compound  symmetry  case  method  remark  result  measured
GaInN2  P3m1, #156  -  DFT (LDA)  -  average volume per atom 13.2 Å³/atom  -
SnGeSi4N8  Pm  -1% biaxial strain in the (001) plane  DFT-PBE  -  a-axis lattice constant 7.806 Å; length of lattice vector b 3.007 Å; length of lattice vector c 7.988 Å; crystallographic density D_x 4.205 g cm⁻³; mean nearest-neighbour (NN) spacing 1.767 Å; d_min(Ge–first shell) 1.847 Å  -
Ga4As3Sb  Cm  +0.5% biaxial strain in the (001) plane  DFT-PBEsol  -  a-axis lattice constant 13.61 Å; length of lattice vector b 4.109 Å; length of lattice vector c 7.056 Å; crystallographic density D_x 5.352 g cm⁻³; mean nearest-neighbour (NN) spacing 2.474 Å; d_min(As–first shell) 2.433 Å  -
GeBi4Te7  P-3m1, #164  -  HSE06@PBE  -  calculated energy gap 0.66 eV  band gap 0.17 eV (layered, alternating Bi2Te3 quintuple and GeBi2Te4 septuple layers, PbBi4Te7 type, single crystal, 23 K, ARPES)
silicon(IV) oxide  I4/mmm, #139  at 6 GPa  PBE+D3  doubtful  directionally averaged hole effective mass (harmonic mean) 1.831 m_e  -
Ge2SSe  Pmn2_1, #31  +2.4% [100]/[001] shear strain  rVV10  -  strain energy per atom 1.430 meV/atom; shear stress τ 0.815 GPa  -
Cd3PbSe2Te2  R3m, #160  -  DFT-PBE  -  E_f -0.39 eV per atom  -
NbTaLi2O6  R-3, #148  at 2 GPa  SevenNet-0 (machine-learned potential)  -  average volume per atom 10.8 Å³/atom  -
yttrium oxyselenide  I4/mmm, #139  at 1.5 GPa  DFT-PBEsol  -  a-axis lattice constant 3.771 Å; length of lattice vector c 11.87 Å; crystallographic density D_x 5.683 g cm⁻³; mean nearest-neighbour (NN) spacing 2.404 Å; d_min(Se–first shell) 3.242 Å; maximum distance from Se to its first-shell neighbors 4.089 Å  -
Al2CuPt  P3m1, #156  -  DFT-PBEsol  -  frequency of the lowest Γ-point optical mode (negative values denote imaginary frequencies) 72.86 cm^-1  -
La2Co2Sn  Cmce  -  DFT-PBE  -  E_f -0.28 eV per atom  -
TaMoO4  I41md  -  PET-OMat-S (machine-learned potential)  doubtful: it relaxed to a cell whose proportions differ from the given one's by over 8%  frequency of the lowest Γ-point optical mode (negative values denote imaginary frequencies) 104.2 cm^-1  -
HgCdSSe  Pmm2, #25  biaxial ε_∥ = +2.4%, (001) plane  DFT-PBE  -  strain energy per atom 3.683 meV/atom; average in-plane stress (tensile positive) 0.907 GPa  -
V2Nb2MoC5  R-3m  -  DFT (LDA)  -  average volume per atom 9.9 Å³/atom  -
GaBSb2  P-4m2, #115  -  MS2  -  average volume per atom 22.8 Å³/atom  -
TaNb  Pm-3m  -  MACE-MPA-0 (machine-learned potential)  without LO-TO splitting  maximum zone-center phonon frequency (no LO-TO splitting) 182 cm^-1  -
InGaAlP3  Cm  at 2 GPa  DFT-PBE  -  frequency of the lowest Γ-point optical mode (negative values denote imaginary frequencies) 78.26 cm^-1; average high-frequency dielectric constant 9.738; polarization-averaged long-wavelength refractive index 3.121  -
Ni2CoSi6  Cmcm, #63  -  revPBE  doubtful: it includes the strain energy of another functional's geometry  E_f -0.32 eV per atom  -
Ga3AlP4  P-43m, #215  biaxial ε_∥ = -1.2%, (001) plane  DFT-PBE  -  directionally averaged hole effective mass (harmonic mean) 0.240 m_e; strain energy per atom 2.572 meV/atom; average in-plane stress (tensile positive) -1.607 GPa  -
TaBiSr2O6  Pmm2, #25  at 2 GPa  DFT-PBEsol  -  a-axis lattice constant 3.953 Å; length of lattice vector b 7.709 Å; length of lattice vector c 5.290 Å; crystallographic density D_x 6.811 g cm⁻³; mean nearest-neighbour (NN) spacing 2.079 Å; d_min(O–first shell) 1.857 Å  -
Tl2Cs2Br3Cl3  Fmm2, #42  ε_[010] = +0.8%, uniaxial  DFT-PBEsol  -  directionally averaged hole effective mass (harmonic mean) 0.490 m_e; strain energy per atom 0.187 meV/atom; uniaxial normal stress (compression negative) 0.260 GPa  -
lonsdaleite (carbon)  -  biaxial ε_∥ = -0.8%, (0001) plane  PBE0@PBE  -  calculated energy gap 4.99 eV  unstrained C (diamond, Fd-3m): band gap 5.6 eV
VScCa2O6  P2_1/c, #14  -  DFT-PBE  -  average volume per atom 11.9 Å³/atom  -
NbHfGe2Si2  C2, #5  ε_[010] = -0.5%, uniaxial  DFT-PBE  -  average DOS within approximately ±0.2 eV of the Fermi level 0.283 states/eV per atom; strain energy per atom 0.351 meV/atom; uniaxial normal stress (compression negative) -1.265 GPa  -
Co2Hf  Fd-3m, #227  -  CHGNet 0.3.0 (machine-learned potential)  -  average volume per atom 13.5 Å³/atom  volume 13.68 Å³/atom (diffraction)
Ba6LiNaN2  P-6m2, #187  +3% biaxial (0001) strain at constant perpendicular cell length  RPBE  -  calculated energy gap 0.00 eV  -
AlGaN2  Pmn2_1, #31  biaxial ε_∥ = +1.5%, (100) plane  PW91  -  conduction-band effective mass 0.25 m_e  -
TaNbCN  R3m  -  DFT-PBE  -  average DOS within approximately ±0.2 eV of the Fermi level 0.292 states/eV per atom; mean Fermi speed 7.681 10⁵ m/s  -
HgCu2SiTe4  Fmm2, #42  -  DFT-r2SCAN  -  average volume per atom 28.0 Å³/atom  -
4H-germanium  -  +3.38% [1-100]/[0001] shear strain  DFT-PBEsol  -  frequency of the lowest Γ-point optical mode (negative values denote imaginary frequencies) 46.54 cm^-1  -
Fe7CuC2  P4/mmm, #123  biaxial ε_∥ = -1%, (001) plane  PET-OMat-S (machine-learned potential)  -  strain energy per atom 2.754 meV/atom; average in-plane stress (tensile positive) -4.253 GPa  -
NiPdGe2  Pmn2_1, #31  ε_[100] = +1%, uniaxial  DFT-PBEsol  -  a-axis lattice constant 3.519 Å; length of lattice vector b 5.547 Å; length of lattice vector c 5.972 Å; crystallographic density D_x 8.844 g cm⁻³; mean nearest-neighbour (NN) spacing 2.407 Å; d_min(Ge–first shell) 2.399 Å  -